MS-B86bl gives the Cu-Ag-Sn compound Cu5Ag5Sn2 [Pmmm] (at the lattice parameters of Ag5Pd5Sn2) a density of states within about 0.4 eV of the Fermi level of 0.304 states/eV per atom.
OFR2 predicts that Ni5Cu2Al7 [Cmmm] has a computed band gap of 0.00 eV.
GGA-PBEsol gives Ru2Ni6Si3Ge [Pm] (-1% isotropic strain within the (100) plane) a volume of 11.5 Å³/atom.
r²SCAN gives Zn4SSePo2 [I-42m] (+3% [110] uniaxial strain, lateral dimensions fixed) an energy relative to the unstrained cell of 6.131 meV/atom and a uniaxial stress, positive in tension of 2.581 GPa.
rev-vdW-DF2 gives the Ba-Hg-Bi compound BaHg2Bi4 [Cmmm] a computed band gap of 0.00 eV.
HSE gives the Pu-Au compound PuAu5 [P6/mmm] a computed band gap of 0.00 eV.
HSE predicts that NiCo2Ir2ZnGa2 [P4mm] has a density of states within about 0.2 eV of the Fermi level of 0.198 states/eV per atom, a spin polarisation near the Fermi level of 14.07 % and a largest spin moment on one atom of 1.752 μB.
CHGNet 0.3.0 (machine-learned potential) predicts that the Pt-Mg-Ga compound Pt4MgGa5 [Cm] (uniaxial strain ε = +1% along [001]) (remark: doubtful: it relaxed to a cell whose proportions differ from the given one's by over 8%) has an energy relative to the unstrained cell of 0.072 meV/atom and a uniaxial stress, positive in tension of 0.115 GPa.
r2SCAN+D3(BJ) predicts that Ba2In2O5 (barium indium oxide) [Ima2] (uniaxial strain ε = -1% along [010]) has an electron effective mass of 0.28 m_e.
mBEEF predicts that KAlSnPbO6 [R3] (remark: doubtful) has a hole mass (harmonic mean over directions) of 3.941 m_e.
WC gives Na2Li2HfS2O2 [C2/m] a hole mass (harmonic mean over directions) of 0.636 m_e.
OFR2 gives InGaBi2 [Fdd2] a computed band gap of 0.00 eV.
SevenNet-l3i5 (machine-learned potential) gives the Cd-Mn-Pd compound Cd4MnPd5 [P4/mmm] (remark: not the ground state) a shear modulus (Hill average) of 27.14 GPa, a Young's modulus (Hill average) of 75.24 GPa, an elastic constant C11 of 132.0 GPa, an elastic constant C12 of 88.07 GPa, an elastic constant C13 of 105.4 GPa and an elastic constant C33 of 139.0 GPa.
DFT-LDA gives HfZr4C4P [I4/mmm] a density of states within about 0.2 eV of the Fermi level of 0.209 states/eV per atom.
r2SCAN+rVV10 gives Kr [P63/mmc] a volume of 43.1 Å³/atom.
GGA-PBEsol predicts that Mo15Sn2Se19 (molybdenum tin selenide) [R-3c] has a lowest optical phonon at the zone centre (negative if imaginary) of 22.56 cm⁻¹.
MS2 gives InGa7Se7S [P3m1] (+2% isotropic strain within the (0001) plane) a computed band gap of 0.87 eV.
HSE predicts that RbLiZrF6 (rubidium lithium zirconium fluoride) [P312] has a formation energy of -3.57 eV/atom.
r2SCAN-L predicts that the Ba-Mg-Au compound Ba6MgAu [I4/mmm] has a density of states within about 0.2 eV of the Fermi level of 1.210 states/eV per atom.
WC gives CoNi [Pm-3m] a density of states within about 0.2 eV of the Fermi level of 1.762 states/eV per atom, a mean Fermi velocity of 2.243 10⁵ m/s, a spin polarisation near the Fermi level of -78.78 % and a largest spin moment on one atom of 1.688 μB. Experimentally, CoNi (alloy, Fm-3m) has an ordered moment of 1.8 μB (for Co, neutron diffuse scattering).
GGA-PBEsol predicts that the Mn-Pb compound MnPb2 [I4/mcm] (at the lattice parameters of MnSn2) has a magnetic moment of 0.74 μB/atom.
WC predicts that SnGe2SeTe2 [P-3m1] has a density of states within about 0.2 eV of the Fermi level of 0.022 states/eV per atom.
GGA-PBEsol predicts that UPSe [P4/nmm] has a volume of 19.7 Å³/atom. Measurements on it find a volume of 21.30 Å³/atom (diffraction).
GGA-PBEsol gives the Pt-Li compound PtLi [Pmmn] (at the lattice parameters of PtPd) a density of states within about 0.2 eV of the Fermi level of 0.617 states/eV per atom, a mean Fermi velocity of 4.026 10⁵ m/s, a shear modulus (Hill average) of 32.36 GPa, a Young's modulus (Hill average) of 82.59 GPa, a Poisson's ratio (Hill average) of 0.276 and a longitudinal speed of sound in a polycrystal of 3.032 km/s.
r²SCAN predicts that Y2Pt3PdAl2 [P3m1] (-0.5% uniaxial strain along [0001]) has a volume of 18.6 Å³/atom.
r²SCAN predicts that NiPtAgCuTi4 [Pmm2] has a magnetic moment of 0.41 μB/atom.
SevenNet-l3i5 (machine-learned potential) gives AgFe2SbTe4 [Fmm2] (remark: not the ground state; doubtful: it relaxed to a cell whose proportions differ from the given one's by over 8%) a volume of 28.0 Å³/atom.
DFT-LDA predicts that Ga3Al5PAs7 [Pm] (on the lattice of In3Al5PAs7) has an electron effective mass of 0.05 m_e.
MACE-MPA-0 (machine-learned potential) gives the Hf-Au compound Hf5Au3 [P4/mmm] an elastic constant C44 of 80.48 GPa, a Poisson's ratio (Hill average) of 0.338, a longitudinal speed of sound in a polycrystal of 3.707 km/s, a transverse speed of sound in a polycrystal of 1.833 km/s and an elastic Debye temperature of 225.1 K.
r²SCAN gives the La-Rh-Li compound La4RhLi3 [Pmm2] an elastic Debye temperature of 132.2 K.
r2SCAN+rVV10 predicts that W3S2Te4 [P3m1] has a formation energy of -0.29 eV/atom.
PET-MAD-S 1.6 (machine-learned potential) predicts that BeAg2SnSe4 (beryllium silver tin selenide) [I-42m] has a shear modulus (Hill average) of 19.33 GPa, a Young's modulus (Hill average) of 51.66 GPa, an elastic constant C11 of 63.76 GPa, an elastic constant C12 of 46.15 GPa, an elastic constant C13 of 42.72 GPa and an elastic constant C33 of 85.24 GPa.